Computed values

| crystal | space group | functional | compression modulus [GPa] | measured |
|---|---|---|---|---|
| orthorhombic Ca3Zn2Cd2 | Immm, orthorhombic | HSE06 | 31 | - |
| rock salt aluminium nitride | - | r²SCAN | 279 | bulk modulus 295 GPa (powder, diamond anvil cell equation of state) |
| orthorhombic Ag2Cu3Al8 | Cmmm, orthorhombic | PBEsol | 104 | - |
| orthorhombic BaSrNiO4 | Cmcm, orthorhombic | PET-OMat-S (machine-learned potential) | 88 | - |